At the GGA-PBE level, alpha-Sc shows a volume of 24.7 Å³/atom. As measured, Sc (P63/mmc) has a volume of 25.00 Å³/atom (diffraction). According to PET-MAD-S 1.6 (machine-learned potential), ZnTe (P = 3 GPa) has a volume of 27.0 Å³/atom. In experiments on ZnTe (F-43m) at ambient pressure, the volume is 28.08 Å³/atom (diffraction).